HSE06 hybrid DFT predicts that the (11-20) surface of CdHgSe2 [P3m1] (8.8 Å film) has an electron affinity of 4.39 eV.
PW91 predicts that a (0 0 1) slab of galena (PbS) (11.8 Å slab) (remark: doubtful: it includes the strain energy of another functional's geometry) has a surface energy of 0.18 J/m².
DFT-LDA predicts that a two-dimensional structure of rhombohedral MoS2 (thickness of 5 layers) (remark: doubtful) has an ionization potential of 5.53 eV. Experiment gives MoS2 (2H monolayer, P63/mmc) an ionisation energy of 6.02 eV (monolayer, UPS).
r2SCAN meta-GGA gives Pb2SnS3 [P2_1/m, no. 11] a volume of 26.1 Å³ per atom.
PET-OMAD-S (machine-learned potential) predicts that the InGaO3(0001) surface [R-3, no. 148] (4.7 Å slab) has a surface energy of 1.26 J/m².
WC predicts that bcc Mo has a volume of 15.4 Å³ per atom. In experiments on Mo (Im-3m), the volume is 15.59 Å³/atom (diffraction).
DFT (PBE) predicts that Hf3Ru3BiAsP [P-6] has a density of states within about 0.4 eV of the Fermi level of 0.488 states/eV per atom.
DFT (PBE) gives NiAs-type PtSb [P6_3/mmc, no. 194] a density of states within about 0.2 eV of the Fermi level of 0.477 states/eV per atom.